We ran MACE-MPA-0 (machine-learned potential) on triclinic TiGeSi2N4O2 in P1, No. 1 (+2.4% uniaxial strain along [010]) and found that its volume per atom is 13.6 Å^3/atom. When orthorhombic MnFe3 in Cmmm, No. 65 is calculated with MEAM (force field), the lowest q = 0 optical phonon frequency ν_opt (minus sign if imaginary) is 88.61 cm-1. We ran PBE on InGaSeTe in Fmmm (remark: doubtful: it includes the strain energy of another functional's geometry) and found that its formation energy from the elements is -0.37 eV per atom. We ran PBEsol on tetragonal KNa2AsO4 in I-42m, No. 121 and found that its calculated density is 3.102 g/cm3, its average nearest-neighbour interatomic distance is 1.990 angstrom, its a-axis lattice constant is 5.728 angstrom, its cell parameter along the c axis is 7.308 angstrom and its average distance from the Na site to its 4 nearest neighbors is 2.286 angstrom. When trigonal Sc2Ge2Te5 in P-3m1, No. 164 is calculated with r²SCAN+rVV10, the calculated bandgap energy is 0.71 eV. When TiFe3 in P4/mmm is calculated with PBE (remark: doubtful), the DOS within ~0.2 eV of EF is 0.648 states/eV per atom, the avg. Fermi velocity vF is 3.367 10⁵ m/s, the spin polarisation in the vicinity of the Fermi level is -1.37 % and the maximum site-projected spin moment is 2.415 μB. When epsilon-GaTe in P-6m2, No. 187 is calculated with PBE+D3, the formation energy from the elements is -0.39 eV per atom. In experiments on GaTe (C2/m), the formation enthalpy is -78.8 kJ/mol (298 K, calorimetry). When SnSiO4 in F-43m is calculated with LDA+U (remark: doubtful), the reciprocal of the direction-averaged inverse hole effective mass is 2.177 mₑ. When rhombohedral LaAl2GaO6 in R3, No. 146 is calculated with GW (G0W0@PBEsol), the calculated smallest valence-to-conduction band gap at the same k-point is 6.003 eV. We ran PBEsol on smithsonite (ZnCO3) in R-3c (at 5 GPa) and found that its volume per atom is 9.0 Å^3/atom. Experimentally, ZnCO3 (R-3c) at ambient pressure has a volume of 9.39 Å³/atom (diffraction). We ran PET-OMAD-S (machine-learned potential) on hexagonal Sc6FeSb2 in P-62m, No. 189 (-2% biaxial strain in the (0001) plane) and found that its volume per atom is 20.7 Å^3/atom. Experimentally, unstrained Sc6FeSb2 (P-62m) has a volume of 21.81 Å³/atom (diffraction). We ran rev-vdW-DF2 on rhombohedral AgBiNCl in R3m, No. 160 (at 2 GPa) and found that its (V − V0)/V0 is -2.740 %. When TaMoN2 in P-6m2 (at 4 GPa) is calculated with CHGNet 0.3.0 (machine-learned potential), the volume per atom is 10.4 Å^3/atom. We ran r²SCAN on orthorhombic Hf2ZrMoN4 in Pmm2, No. 25 and found that its DOS within ~0.2 eV of EF is 0.327 states/eV per atom. When tetragonal Gd2Ru5Ga9 in I4/mmm, No. 139 is calculated with PBE+U, the volume per atom is 16.3 Å^3/atom. We ran PBE on trigonal Bi2Te in P-3m1, No. 164 (+1.5% biaxial strain in the (0001) plane, other dimensions held) and found that its calculated bandgap energy is 0.00 eV. We ran r²SCAN on tetragonal CdZnTe2 in P-4m2, No. 115 (-1.2% biaxial strain in the (110) plane) (remark: without LO-TO splitting) and found that its highest Γ-point phonon frequency is 169 cm-1. When hexagonal LaGa2 in P6/mmm, No. 191 (on the lattice of LaCu2) is calculated with PBEsol, the DOS within ~0.2 eV of EF is 0.592 states/eV per atom and the avg. Fermi velocity vF is 4.385 10⁵ m/s. We ran PBE+D2 on paraelectric LiNbO3 in R-3c, No. 167 (at 16 GPa) and found that its average electron effective mass is 0.63 mₑ. When cubic LaTl3 in Pm-3m, No. 221 (on the lattice of LaIn3) is calculated with LDA+SOC (remark: doubtful), the avg. Fermi velocity vF is 5.223 10⁵ m/s. We ran MACE-MPA-0 (machine-learned potential) on tetragonal Hg2SSe in P-4m2, No. 115 (-0.5% biaxial strain in the (001) plane) and found that its energy difference ΔE with respect to the unstrained lattice is 0.149 meV per atom and its mean in-plane stress (negative in compression) is -0.166 GPa. When orthorhombic TiTaGe2 in Pmm2, No. 25 (+1% biaxial strain in the (100) plane) is calculated with PBEsol, the calculated bandgap energy is 0.00 eV. When trigonal InAlN2 in P3m1, No. 156 (-2% biaxial strain in the (0001) plane) is calculated with GW (G0W0@PBE), the calculated smallest valence-to-conduction band gap at the same k-point is 1.624 eV. Measurements on Al0.5In0.5N (alloy, wurtzite, P63mc) find an optical gap of 2.56 eV (film, sputtered on sapphire, degenerate n-type 10^20-10^21 cm-3, Burstein-Moss shifted). When orthorhombic RhCu3 in Cmmm, No. 65 (+1.5% biaxial strain in the (001) plane) is calculated with PBE (remark: doubtful), the mean in-plane stress (negative in compression) is 3.594 GPa. When cubic Mg3ZnO4 in Pm-3m, No. 221 is calculated with PBEsol, the calculated density is 4.442 g/cm3, the average nearest-neighbour interatomic distance is 2.114 angstrom, the a-axis lattice constant is 4.229 angstrom and the minimum Zn–neighbor distance d_min is 2.114 angstrom. When VMnFe4 in P-6m2 is calculated with PBEsol (remark: doubtful), the formation energy from the elements is 0.02 eV per atom. When trigonal GeSiC2 in P3m1, No. 156 is calculated with revPBE, the reciprocal of the direction-averaged inverse hole effective mass is 0.557 mₑ. We ran r²SCAN on triclinic Sr2CrN3 in P-1, No. 2 (at 3 GPa) and found that its a-axis lattice constant is 5.637 angstrom, its b-axis length is 5.910 angstrom, its cell parameter along the c axis is 6.604 angstrom, its calculated density is 4.900 g/cm3, its average nearest-neighbour interatomic distance is 2.036 angstrom and its min. N–1NN distance is 1.709 angstrom. Measurements on Sr2CrN3 (P-1) find a = 5.718, b = 5.954, c = 6.659 Å (single crystal, 173 K, single-crystal X-ray diffraction, on the paper's own axes). When Na2CuF4 in P21/c is calculated with r²SCAN (remark: doubtful), the cell parameter along the c axis is 5.568 angstrom. In the lab, it shows c = 5.612 Å (single crystal, single-crystal X-ray diffraction, on the paper's own axes). We ran PBEsol on low cristobalite (SiO2) and found that its volume per atom is 12.7 Å^3/atom. As measured, it has a volume of 14.11 Å³/atom (10 K, diffraction). When rhombohedral Ti3Ni4 in R-3, No. 148 is calculated with r²SCAN, the DOS within ~0.4 eV of EF is 0.785 states/eV per atom. We ran WC on Ta2NbMoC2 in P3m1 and found that its DOS within ~0.2 eV of EF is 0.347 states/eV per atom.